| Crystal | Symmetry | System | Theory | Remark | Result | measured |
|---|---|---|---|---|---|---|
| hexagonal Ge2SiC | P-6m2 | at 2 GPa | GFN1-xTB (tight binding) | - | volume 17.0 Å³ per atom | - |
| Ba4HgSnS6 | P-3m1 | - | DFT-PBE | - | mean electron mass 0.74 electron masses | - |
| orthorhombic SrCaAsCl | Pmmm | - | DFT-r2SCAN | - | energy of formation -1.86 eV per atom | - |
| hexagonal PdCo5 | P-6m2 | +1.2% biaxial strain in the (11-20) plane | DFT-PBE | - | lattice constant a 2.587 Å; lattice constant c 12.45 Å; density 9.328 g/cm³; mean distance to the nearest neighbour 2.477 Å; shortest distance from Pd to its first shell of neighbours 2.546 Å; longest distance from Pd to its first shell of neighbours 2.702 Å | - |
| wurtzite BeTe | P63mc | -2.4% biaxial strain in the (0001) plane | GW (G₀W₀@LDA) | - | calculated smallest direct gap 4.042 eV | unstrained BeTe (zinc blende, F-43m): smallest direct gap = 4.1 eV (300 K, optical reflection) |
| tetragonal ZrGeO4 | I4_1/a | +2.25% uniaxial strain along [001] | DFT-PBEsol | - | volume 10.5 Å³ per atom | unstrained ZrGeO4 (I41/a): volume = 10.41 Å³/atom (diffraction) |
| tetragonal BaSrRuO4 | I4mm | -3% biaxial strain in the (001) plane | DFT-PBE | - | volume 14.2 Å³ per atom | - |
| YScGa2O6 | P21/c | - | DFT-PBE | - | mean electron mass 0.39 electron masses | - |
| rhombohedral Hf2Ta3C5 | R-3m | +2% biaxial strain in the (0001) plane | SevenNet-l3i5 (machine-learned potential) | - | volume 12.0 Å³ per atom | - |
| MoP2 | Cmc21 | +1.5% shear strain between [100] and [010] | DFT-r2SCAN | - | mean distance to the nearest neighbour 2.259 Å; shortest distance from Mo to its first shell of neighbours 2.471 Å; longest distance from Mo to its first shell of neighbours 2.510 Å | - |
| HfZrO4 | P-4m2 | +1.12% shear strain between [110] and [001] | PW91 | doubtful | hole mass (harmonic mean over directions) 1.301 m_e | - |
| cubic perovskite KSnI3 | Pm-3m | at 4 GPa | PET-MAD-S 1.6 (machine-learned potential) | - | volume 40.0 Å³ per atom | - |
| zinc-blende InP | F-43m | -0.75% uniaxial strain along [110] | optB88-vdW | - | lowest optical phonon at the zone centre (negative if imaginary) 286.6 cm⁻¹ | - |
| tetragonal GeGa2Te4 | I-4m2 | - | DFT-PBE | - | volume 28.0 Å³ per atom | - |
| monoclinic CoCl2 | C2/m | on the lattice of FeCl2 | r²SCAN+rVV10 | - | largest spin moment on one atom 2.621 μB | unstrained CoCl2 (rhombohedral, R-3m): ordered moment = 3.1 μB (for Co, neutron diffraction) |
| cubic Y3PbC | Pm-3m | - | DFT-PBE | - | density 6.788 g/cm³; mean distance to the nearest neighbour 2.662 Å; lattice constant a 4.917 Å; mean distance from the Y site to its 2 nearest neighbours 2.458 Å | - |